## CoCu (Pm-3m)
optB86b-vdW results
magnetic moment per atom: 0.7 μB per atom

## Ag4Co3IrTe8 (R-3m)
MACE-MPA-0 (machine-learned potential) results
volume: 26 Å³/atom

## C$_{28}$H$_{20}$N$_{2}$O$_{4}$ (C2/c), P = 3 GPa
HSE06+D3(BJ) results
lowest Γ-point phonon frequency excluding acoustic modes (imaginary reported as negative): 46.03 cm^-1

## ordered Hf$_{0.5}$Zr$_{0.5}$Ta$_{0.5}$Nb$_{0.5}$Sn (Ama2)
HSE06 results
theoretical electronic band gap: 0.0 eV

## Mg3Hg2SeTe4 (R3m), -2% biaxial strain in the (0001) plane
HSE06 results
strain perpendicular to the (0001) plane: 1.600 %

## GeP (P-3m1)
rev-vdW-DF2 results
lattice parameter a: 3.708 Å
cell length c: 6.850 Å
calculated density: 4.220 g/cc
average nearest-neighbor distance: 2.380 Å
measured: GeP (tetragonal high-pressure phase (distorted NaCl), quenched, I4mm): density 4.9 g/cm³ (X-ray density)

## AlSeF (P-1)
DD-RSH-CAM results
theoretical lowest direct bandgap: 4.999 eV

## ordered Ga$_{0.4}$Sc$_{0.6}$N (C2/m), +3% isotropic strain within the (010) plane
LAK results
theoretical electronic band gap: 1.8 eV

## orthorhombic BaSi$_{2}$
r2SCANh results
theoretical electronic band gap: 1.5 eV
measured: band gap 1.3 eV (orthorhombic BaSi2 type, 300 K, indirect)

## H$_{8}$NC$_{3}$Cl (P2$_{1}$/c), +2.4% uniaxial deformation along [010]
HSE06 results
theoretical lowest direct bandgap: 7.101 eV
hole effective mass m$_{h}$* harmonically averaged over directions: 3.183 m_0

## LaFeO$_{3}$ (P4/mbm)
optB88-vdW+U+SOC results
maximum site-projected spin moment: 4.407 μB
maximum on-site orbital magnetic moment (absolute value): 0.016 μB
measured: LaFeO3 (Pnma): ordered moment 4.6 μB (for Fe)

## CdS (R3m), P = 1.5 GPa
Stillinger-Weber (force field) results
volume: 24 Å³/atom
measured: CdS (F-43m) at ambient pressure: volume 24.81 Å³/atom (diffraction)

## β-Fe$_{2}$PO$_{5}$
CHGNet 0.3.0 (machine-learned potential) results
remark: not the ground state
volume: 12 Å³/atom
measured: volume 11.08 Å³/atom (293 K, diffraction)

## ordered Ba$_{0.5}$Sr$_{0.5}$AgP$_{0.5}$Sb$_{0.5}$ (Imm2)
r2SCAN results
volume: 28 Å³/atom

## HfTeF$_{2}$ (Pmmn)
SCAN+rVV10 results
remark: doubtful: it includes the strain energy of another functional's geometry
ΔH$_{f}$: -2.6 eV per atom

## La4Au3Ge (Pmm2)
r2SCAN results
K$_{0}$: 67 GPa

## UIr$_{2}$Ge$_{2}$ (I4/mmm), +3% isotropic strain within the (001) plane
LDA results
remark: not the ground state
theoretical electronic band gap: 0.0 eV

## Pd$_{12}$AuPb$_{3}$ (P4/mmm)
r2SCAN+rVV10 results
remark: doubtful: it includes the strain energy of another functional's geometry
ΔH$_{f}$: -0.2 eV per atom

## CsLuS2 (R-3m)
r2SCAN results
theoretical lowest direct bandgap: 3.138 eV

## CdInSbTe (R3m)
LDA results
K$_{0}$: 49 GPa

## Pb3SnSe3Te (Amm2)
GFN1-xTB (tight binding) results
remark: without LO-TO splitting
maximum zone-center phonon frequency (no LO-TO splitting): 184 cm^-1

## rutile-type TaO$_{2}$
PBEsol results
density of states within about 0.2 eV of the Fermi energy: 0.400 states/eV per atom

## FeS (P-6m2), P = 3 GPa
r2SCAN results
remark: not the ground state
theoretical electronic band gap: 0.0 eV
measured: FeS (P-62c): band gap 0.1 eV (p-type)

## C4H4N8O2 (P21/c), -1.2% uniaxial strain along [001]
rVV10 results
volume: 10 Å³/atom
measured: unstrained C4H4N8O2 (P21/c): volume 10.03 Å³/atom (153 K, diffraction)